enargite Cu3AsS4: theory against experiment

Band gap: calculated: PBEsol+D3(BJ) 0.00 eV; DFT-HSE06 0.95 eV; PBE+D3 0.00 eV; DFT-PBE 0.00 eV; DFT-r2SCAN 0.16 eV; WC 0.00 eV; DD-r2SCANH with spin-orbit coupling 0.56 eV; HSE06 with spin-orbit coupling 0.94 eV; DFT-PBEsol 0.00 eV; DFT (LDA) 0.00 eV; SCAN 0.00 eV; vdW-DF2 0.00 eV; HSEsol 0.95 eV; rMS-RPBEl 0.15 eV | lab: 1.24 eV; 1.36 eV; 1.28 eV (powder, diffuse reflectance absorption edge)
Volume: calculated: DFT-PBE 18.72 Å³/atom; r2SCANh 18.08 Å³/atom; PET-OMAD-S (machine-learned potential) 17.74 Å³/atom; HSE06+D3 17.59 Å³/atom; PBEsol+D3(BJ) 17.41 Å³/atom; DFT-HSE06 18.46 Å³/atom; DFT-r2SCAN 18.09 Å³/atom; vdW-DF2 21.03 Å³/atom; r2SCAN+rVV10 17.86 Å³/atom; DFT (LDA) 17.27 Å³/atom; PET-MAD-S 1.6 (machine-learned potential) 18.14 Å³/atom; PET-OMat-S (machine-learned potential) 18.6 Å³/atom; PBE+D3(BJ) 18.09 Å³/atom; DFT-PBEsol 17.75 Å³/atom | lab: 18.37 Å³/atom (diffraction); 18.27 Å³/atom (diffraction); 18.46 Å³/atom (diffraction)
Direct gap: calculated: r2SCANh 0.97 eV; HSEsol 1.23 eV; QSGW with the vertex 0.92 eV; DFT-HSE06 0.94 eV; HSE12s 1.68 eV; HSE06+D3 1.40 eV; PBEsol0 1.71 eV; DFT-r2SCAN 0.16 eV; r2SCAN+rVV10 0.18 eV | lab: 1.44 eV (smallest direct gap, optical and photocurrent spectra)